Computed values

| Compound | Space group | Case | Functional | Remark | Result | experiment |
|---|---|---|---|---|---|---|
| Al<sub>2</sub>NP | R3m, No. 160 | - | PBE+D3(BJ) | - | isotropic shear modulus μ (Hill approximation) 50.21 GPa; Young's modulus (Voigt–Reuss–Hill average) 131.7 GPa; C<sub>11</sub> 178.1 GPa; C<sub>12</sub> 83.19 GPa; C<sub>13</sub> 63.35 GPa | - |
| AlGa<sub>5</sub>P<sub>6</sub> | P3m1, No. 156 | Sn substituting for Ga (site 1 of 5), 20% Sn substitution | PW91 | doubtful | total spin magnetic moment of the cell 0.312 μ_B; highest spin moment of any atom 0.047 μ_B | - |
| paraelectric TaLiO<sub>3</sub> | - | - | r2SCAN | - | formation energy per atom -2.93 eV/atom | TaLiO3 (rhombohedral, R3c): formation enthalpy = -1416 kJ/mol, or -2.935 eV/atom (powder, 298 K, oxide melt solution calorimetry with thermochemical cycle) |
| beta-RuP4 | P-1 | (001) surface, 11.7 Å film | rev-vdW-DF2 | - | conduction band minimum below the vacuum level 4.95 eV | - |
| ZrTi3Si8 | Amm2 | Al substituting for Si (next to 2 Si, 4 Ti and 2 Zr), 1 in 24 | PET-OMat-S (machine-learned potential) | - | substitutional energy 0.34 eV | - |
| AuHf<sub>2</sub>(001) slab | I4/mmm, No. 139 | 17.3 Å thick | PBEsol | - | surface formation energy 2.91 J/m^2 | - |
| Sn<sub>4</sub>PbSe<sub>5</sub>(110) slab | I4/mmm, No. 139 | 9.0 Å thick | r2SCAN | - | conduction band minimum below the vacuum level 3.71 eV | - |
| PbSi<sub>2</sub>Ge<sub>3</sub> | I-4m2, No. 119 | - | PET-OMAD-S (machine-learned potential) | - | formation energy per atom 0.16 eV/atom | - |
| HfSe<sub>3</sub> | - | atomically thin sheet | HSE06 | - | IP 5.68 eV | - |
| CaF2-type CoSi<sub>2</sub> | - | - | PBEsol | - | cell volume per atom 12.5 Å³ per atom | volume = 12.87 Å³/atom (diffraction) |
| wurtzite ZnS | - | - | PBEsol+D3(BJ) | - | computed lowest direct band-gap energy E<sub>dir</sub> 2.145 eV | band gap = 3.91 eV (2H, 2 K, gap at Gamma) |
| ordered Ta<sub>0.5</sub>Nb<sub>0.5</sub>N | Pmm2, No. 25 | - | revPBE | - | DOS near E<sub>F</sub> (about ±0.4 eV) 0.086 states/eV per atom | - |
| Ir<sub>2</sub>ReNbTi<sub>4</sub> | R-3m, No. 166 | neutral Re vacancy, 32-atom simulation cell | LDA | - | average nearest-neighbor outward relaxation at the defect site -0.045 Å; maximum host-atom displacement 0.064 Å | - |
| SnPbI<sub>6</sub> | R3, No. 146 | atomically thin sheet, N = 2 layers | PBE+D3(BJ) | - | conduction band minimum below the vacuum level 5.33 eV | - |
| CuCo | R-3m, No. 166 | - | PBEsol | - | DOS near E<sub>F</sub> (about ±0.2 eV) 0.971 states/eV per atom; avg. Fermi velocity v<sub>F</sub> 3.450 10⁵ m/s; spin polarization P close to the Fermi level -64.87 %; highest spin moment of any atom 1.619 μ_B | - |
| VMo4 | Fmmm | (010) surface, 4.4 Å film | vdW-DF-cx | doubtful: it includes the strain energy of another functional's geometry | surface formation energy 3.30 J/m^2 | - |
| Al<sub>3</sub>Ga<sub>3</sub>PSb<sub>5</sub> | P3m1, No. 156 | neutral Sb vacancy (site 1 of 5), 36-atom simulation cell | r2SCAN | - | computed gap between the highest occupied and lowest unoccupied levels 0.000 eV | - |
| ordered W<sub>0.5</sub>Mo<sub>0.5</sub>(100) slab | Cmmm, No. 65 | 7.9 Å thick | SevenNet-0 (machine-learned potential) | - | surface formation energy 4.49 J/m^2 | - |
| ZrVC2 | R-3m | - | r2SCAN | - | DOS near E<sub>F</sub> (about ±0.4 eV) 0.405 states/eV per atom | - |
| NiPtGe(100) slab | Pmmn, No. 59 | 7.0 Å thick | RPBE | - | work function φ 4.63 eV | - |
| Sn<sub>3</sub>S<sub>4</sub>Se<sub>2</sub> | - | neutral Sn vacancy (next to 3 S and 3 Se) in a sheet, 27-atom simulation cell | PBEsol | doubtful | conduction band minimum below the vacuum level 4.86 eV | - |
| Ti4CN3 | P4/mmm | (110) surface, 4.2 Å film | WC | - | DOS near E<sub>F</sub> (about ±0.2 eV) 0.451 states/eV per atom | - |
| Mg2SnSiN4 | I-4 | (100) surface, 11.8 Å film | SCAN | doubtful: it includes the strain energy of another functional's geometry | surface formation energy 3.13 J/m^2 | - |
| bcc Nb(110) slab | - | 18.7 Å thick | PW91 | - | DOS near E<sub>F</sub> (about ±0.2 eV) 1.428 states/eV per atom | - |
| ZrO<sub>2</sub> | Ccce, No. 68 | Nb substituting for Zr, 1-in-8 doping, with +1.5% equibiaxial strain parallel to (110) | PBE | - | total spin magnetic moment of the cell 1 μ_B | - |
| NiNbSi(101) slab | P4<sub>2</sub>/mmc, No. 131 | 13.2 Å thick | AM05 | doubtful: it includes the strain energy of another functional's geometry | surface formation energy 1.78 J/m^2 | - |
| LuNaO<sub>2</sub>(001) slab | I4<sub>1</sub>/amd, No. 141 | 10.1 Å thick | HSE06@PBE | - | conduction band minimum below the vacuum level 1.28 eV | - |
| β-AlF<sub>3</sub> | - | Si substituting for Al (site 1 of 2), 1/6 substitution | LDA | doubtful: it includes the strain energy of another functional's geometry | substitutional energy 5.96 eV | - |
| Pt2GeSi | Pmc21 | - | r2SCAN | - | DOS near E<sub>F</sub> (about ±0.4 eV) 0.245 states/eV per atom | - |
| ScBAl<sub>2</sub>N<sub>4</sub> | P-42m, No. 111 | - | revPBE | - | computed band gap 2.31 eV | - |
| NiSe<sub>2</sub> | Pa-3, No. 205 | neutral Ni vacancy, Ni-rich environment, 24 atoms per supercell | PET-OMat-S (machine-learned potential) | - | E<sub>form</sub> 0.81 eV | - |
| Zr<sub>3</sub>Nb<sub>2</sub>HfC<sub>3</sub>N<sub>3</sub>(10-10) slab | P31m, No. 157 | 14.3 Å thick | PET-OMAD-S (machine-learned potential) | - | surface formation energy 2.99 J/m^2 | - |